Calculated properties

1. ordered Sr<sub>0.125</sub>Ca<sub>0.875</sub>VO<sub>2</sub> in No. 5: r²SCAN largest local moment 2.14 μB, μ<sub>0M</sub> 0.00 T, energy by which FM order is favored over the best competing order -168 meV per magnetic atom
2. Ti<sub>2</sub>Na<sub>2</sub>As<sub>2</sub>O in No. 139: r²SCAN largest local moment 0.49 μB, μ<sub>0M</sub> 0.00 T, energy by which FM order is favored over the best competing order -20 meV per magnetic atom
3. CuAs<sub>2</sub>O<sub>6</sub> in No. 12: r2SCAN+U+rVV10 largest local moment 0.78 μB, μ<sub>0M</sub> 0.00 T, energy by which FM order is favored over the best competing order -7 meV per magnetic atom
4. orthorhombic VCrO<sub>4</sub>: r²SCAN largest local moment 2.34 μB, μ<sub>0M</sub> 0.00 T, energy by which FM order is favored over the best competing order -16 meV per magnetic atom [lab value: ordered moment 2.1 μB (powder, for Cr, 4.2 K, low-resolution neutron diffraction)]